{"formula": "LiZnN", "sg": "F-43m", "xc": "GW (G0W0@PBEsol)", "calculated smallest direct gap [eV]": 1.534, "experiment": "band gap 1.98 eV (photoacoustic spectroscopy)"}
{"formula": "Ru2IrNi", "sg": "P-6m2", "xc": "SCAN", "density of states within about 0.2 eV of the Fermi level [states/eV per atom]": 0.908, "mean Fermi velocity [10⁵ m/s]": 4.436}
{"formula": "rock-salt YAs", "sg": "Fm-3m", "xc": "PBE", "bulk modulus [GPa]": 77}
{"formula": "SiGe", "sg": "P-3m1", "case": "+2% (0001) biaxial strain", "xc": "SCAN", "remark": "doubtful: the gap is so narrow that the bands may be crossed or inverted", "calculated smallest direct gap [eV]": 0.074}